compound  symmetry  case  measured  theory  mean atomic volume [Å³/atom]
Ge2Bi2STe4  R3m  -  -  r2SCAN+rVV10  30
In5AlAs6  P3m1  -  -  r2SCAN+SOC  27
2H-NbSe2  P63/mmc  -  volume 21.44 Å³/atom (diffraction)  DFT (LDA)  21
ScZr2Al intermetallic  P4/mmm  -  -  DFT-r2SCAN  22
cesium lead bromide (Cs2PbBr4)  C2/m  -  -  DFT-PBEsol  39
sodium scandium manganese chloride (NaScMnCl6)  P312  -  -  r2SCAN+rVV10  24
copper scandium oxide (CuSc2O)  R3m  ε_biax = -3% in the (0001) plane  -  DFT-r2SCAN  14
hafnium niobium carbide (HfNb3C4)  Cmmm  -  -  PET-OMat-S (machine-learned potential)  12
Rb3OI  Pm-3m  -  -  DFT-r2SCAN  35
titanium tungsten indium carbide (TiWInC)  P6_3mc  -  -  PET-OMat-S (machine-learned potential)  15
calcium iodide (CaI2)  R-3m  -  -  r2SCAN+D3(BJ)  41
CTi2  P-3m1  -  -  GFN1-xTB (tight binding)  13
FePS  P21/c  -  -  DFT-r2SCAN  13
lithium tantalum fluoride (LiTaF6)  Fm-3m  -  -  MS-B86bl  16
LuAgF4  P4/mmm  -  -  DFT-HSE06  14
Nb2CuC MAX phase  -  -  -  DFT-PBEsol  14
Rh5Ni  P4/mmm  at 4 GPa  -  SG4  13
Y2Pt3Zn intermetallic  R-3m  -  -  N12  18
sodium indium gallium sulfide (NaInGa2S4)  I4/m  -  -  DFT-HSE06  24
ZrAgGa  F-43m  -  -  rMS-RPBEl  20
Nb3AsN  Pm-3m  -  -  MACE-MPA-0 (machine-learned potential)  15
barium magnesium oxide (BaMgO2)  P4/mmm  -  -  vdW-DF2  18
manganese ruthenium rhodium germanide (MnRuRhGe)  F-43m  -  -  DFT-HSE06  14
B2 YIn  -  -  volume 27.65 Å³/atom (diffraction)  r2SCAN+D3(BJ)  26
YTi2Ir2  Fmmm  -  -  DFT-HSE06  19
Mo5PtAl2 intermetallic  P-4m2  -  -  DFT-PBEsol  15
potassium gold sulfide (KAuS)  Pnma  -  KAuS (Cmcm): volume 26.89 Å³/atom (diffraction)  DFT-PBEsol  31
SrTlSCl  R3m  -  -  r2SCAN+rVV10  30
Al2Cl2I3Br  P1  -  -  r2SCAN+D3(BJ)  31
Pb5S2Te3  C2/m  -  -  DFT-HSE06  31
lanthanum tungsten fluoride (LaWF6)  Fm-3m  -  -  DFT-HSE06  21
ordered Sr2.5Ca0.5Ag2Zn  C2/m  -  -  DFT-HSE06  30